With PBE, we obtain for Ca2CoTaO6 (P21/c) a volume of 11.3 Å³ per atom. Calculations on hexagonal BaMgAu (P-62m) with PBE yield a volume of 29.9 Å³ per atom. Calculations on MnFe2Co3 (P-62m) with r²SCAN yield a volume of 11.5 Å³ per atom. Calculations on BaPbTeO6 (P6322) with r²SCAN yield a volume of 16.6 Å³ per atom. With r2SCAN+rVV10, we obtain for LuTaO4 (I41/a) a volume of 11.7 Å³ per atom. In experiments on LuTaO4 (P2/c), the volume is 11.92 Å³/atom (diffraction). With r2SCAN+U, we obtain for tetragonal Mg4MnO5 (I4/m) a volume of 9.7 Å³ per atom. With r²SCAN, we obtain for monoclinic RaAg3(PO4)2 (C2/m) a volume of 14.0 Å³ per atom. With PBE, we obtain for monoclinic lead(IV) fluoride (C2/c) a volume of 24.9 Å³ per atom. Measurements on PbF4 (I4/mmm) find a volume of 14.48 Å³/atom (diffraction). Calculations on monoclinic rubidium dititanate (C2/m) with PBE yield a volume of 17.1 Å³ per atom. Calculations on Ba5Nb2O9(O2) (C2/m) with r²SCAN yield a volume of 15.7 Å³ per atom. Calculations on hexagonal LaRu3As2 (P6/mmm) with r²SCAN yield a volume of 17.5 Å³ per atom. Calculations on BaSr2(PO4)2 (R-3m) with r2SCAN+rVV10 yield a volume of 13.2 Å³ per atom. With r²SCAN, we obtain for monoclinic Sc3ZrP4 (C2/m) a volume of 18.6 Å³ per atom. Calculations on cubic zinc chromite (Fd-3m) with r2SCAN+U yield a volume of 10.3 Å³ per atom. In the lab, it shows a volume of 10.32 Å³/atom (298 K, diffraction). Calculations on monoclinic NaAg2F6 (C2/c) with r²SCAN yield a volume of 13.4 Å³ per atom. Calculations on trigonal LuRh3Tl2 (P-3m1) with r²SCAN yield a volume of 17.7 Å³ per atom.